1. In3O4 (P2_1/c): r²SCAN computed min. direct gap 1.18 eV
2. Zn3MoO6 (C2): HSE06 computed min. direct gap 3.24 eV
3. HfO(NO3)2 (P2_1/m), without spin polarization: r2SCAN+rVV10 computed min. direct gap 3.76 eV
4. Cs5Au5HgBi4 (P2/c): HSE06 computed min. direct gap 1.72 eV, computed Eg (with SOC) 1.45 eV
5. BaIn2Se4 (Pnma): r²SCAN computed min. direct gap 0.89 eV [experimental value: BaIn2Se4 (Fddd): band gap 2.62 eV (single crystal, 11 K, optical energy gap)]
6. AlO(NO3) (Pmn2_1), without spin polarization: r2SCAN+rVV10 computed min. direct gap 4.01 eV
7. beta-AgAlO2: HSE06 computed min. direct gap 2.64 eV, computed Eg (with SOC) 2.35 eV [experimental value: band gap 2.83 eV]
8. CaScAlSiO6 (P2_1/c): HSE06 computed min. direct gap 7.03 eV
9. Gd3O4 (P2_1/c): r²SCAN computed min. direct gap 0.82 eV
10. Ag2Nb2S5 (Pnma): r2SCAN+rVV10 computed min. direct gap 0.57 eV
11. Ni3HfO5 (Pmma): r2SCAN+U computed min. direct gap 2.71 eV
12. BaMnO2 (Imma): HSE06 computed min. direct gap 2.10 eV, computed Eg (with SOC) 1.58 eV